First-principles data

Nb4Se3S (P-6m2) by PBEsol → volume 16.9 A^3/atom
BaSrAsSbO₆ (Cm, monoclinic) by HSE06 → volume 14.1 A^3/atom
Cs2MgH4 (I4/mmm) by LDA → volume 17.6 A^3/atom [experiment: Cs2MgH4 (Pnma): volume 23.59 Å³/atom (diffraction)]
Ce4Mn4SiGe3 (I4mm), at 10 GPa by PBEsol → volume 16.9 A^3/atom
Mg₂Hg₅S₇ (R3m, rhombohedral) by HSE06 → volume 25.0 A^3/atom
Ti₃Pt₂PdIn₂Al (Amm2, orthorhombic) by HSE06 → volume 16.7 A^3/atom
LiSb₃O₄I₂ (Amm2, orthorhombic) by r²SCAN → volume 19.5 A^3/atom
Mn₂Pt₃ (I4/mmm, tetragonal) by r²SCAN (remark: not the ground state) → volume 15.0 A^3/atom
Y₂ScAlS₆ (R3, rhombohedral) by r2SCAN+D3(BJ) → volume 21.5 A^3/atom
MgRh₅ (R32, rhombohedral), (0001) plane strained biaxially by +2.4% by r²SCAN → volume 14.4 A^3/atom
Li₂SiSe₃ (Cc, monoclinic) by PBEsol → volume 22.4 A^3/atom
Hf₂ZnCu (P4/mmm, tetragonal) by PBEsol → volume 16.8 A^3/atom
In₂Al₂GaN₄As (Imm2, orthorhombic) by r²SCAN → volume 14.3 A^3/atom
Mg₂SnGeO₆ (C2/m, monoclinic) by PBEsol → volume 10.1 A^3/atom
InGaAlSb2As (Cc) by LDA → volume 27.6 A^3/atom
Si₇C (Amm2, orthorhombic), (010) plane strained biaxially by -3% by r²SCAN → volume 16.7 A^3/atom